compound, space group, case, method, result, observed
ordered Sc0.5Al0.5N, P3m1, at 2.5 GPa, PET-OMat-S (machine-learned potential), average volume per atom 12 Å3/atom, -
ilmenite-type ZnSiO3, R-3, -0.75% uniaxial strain along [1-100], DFT (PBEsol), average volume per atom 9 Å3/atom, unstrained ZnSiO3 (C2/c): volume = 11.05 Å³/atom (diffraction)
In6Cu2YLa, Amm2, -, BEEF-vdW, enthalpy of formation -0.3 eV per atom, -
Be2Ru, P63/mmc, -, DFT (r2SCAN), room-temperature resistivity 42 micro-ohm cm, -